DFT results

[PBE] BaMnFe2O6 [C2/m]: formation energy from the elements = -1.71 eV per atom
[r2SCAN+rVV10] HgBeCrF4 [P42/mmc]: formation energy from the elements = -2.58 eV per atom
[r2SCAN+rVV10] CaEu2H6 [P-62m]: calculated density = 5.13 g/cm3, E_hull (compound itself excluded from the hull) = 8 meV atom⁻¹, cohesive energy = 3.04 eV per atom
[r2SCAN] MgZrF6 [Pn-3]: volume = 15.6 Å3/atom
[HSE06] GdBi2O4Br [P4/mmm]: volume = 17.7 Å3/atom [measured: volume 17.40 Å³/atom (diffraction)]
[PBE] NaCdSb [Pnma]: net magnetic moment μ = 0.00 μB/atom
[PBE] AgRuF8 [C2]: formation energy from the elements = -1.40 eV per atom
[r2SCAN] LiZnVO4 [I212121]: formation energy from the elements = -2.31 eV per atom
[r2SCAN] BaInSn [P3m1]: volume = 35.6 Å3/atom
[HSE06] CrV2SbO8 [C2/m]: maximum atomic magnetic moment μ_max = 2.45 μB, spontaneous magnetization = 0.48 T, FM stabilisation energy against the most favourable competing order = 5 meV per magnetic atom
[PBE] Rb2NaBiF6 [Fm-3m]: formation energy from the elements = -2.64 eV per atom
[PBE] Cs2NaYH6 [Fm-3m]: calculated density = 3.16 g/cm3, cohesive energy = 2.30 eV per atom
[r2SCAN+rVV10] WSe3 [Ama2]: net magnetic moment μ = 0.00 μB/atom
[r2SCAN+rVV10] CsGa25Ge23Te24 [R3]: shear modulus = 10 GPa, elastic modulus = 24 GPa
[r2SCAN] ScRhBi [F-43m]: calculated density = 9.00 g/cm3, cohesive energy = 4.71 eV per atom, Fermi-level density of states = 0.86 per eV per atom
[PBE] RbPdPS4 [I4/mcm]: formation energy from the elements = -0.67 eV per atom
[DD-r2SCANH with spin-orbit coupling] Tl3CdSbO5 [C2/m]: computed E_gap = 2.50 eV
[r2SCAN+rVV10] NbReO6 [P4mm]: calculated density = 5.47 g/cm3, E_hull (compound itself excluded from the hull) = 23 meV atom⁻¹, cohesive energy = 6.17 eV per atom
[r2SCAN+U] CrF2 [P21/c]: volume = 14.8 Å3/atom
[r2SCAN] Ba2Co2Al2F3 [P4/nmm], non-spin-polarized: formation energy from the elements = -2.11 eV per atom
[HSE06] Tl2Lu2CdTe5 [P3m1]: formation energy from the elements = -1.03 eV per atom
[r2SCAN] TiVCrB2 [P42/mnm]: shear modulus = 204 GPa, elastic modulus = 484 GPa
[PBE] RbZnAs [P63/mmc]: calculated density = 4.25 g/cm3, E_hull (compound itself excluded from the hull) = -80 meV atom⁻¹, cohesive energy = 2.07 eV per atom
[r2SCAN] Rb2PdBiAs [Ama2]: formation energy from the elements = -0.54 eV per atom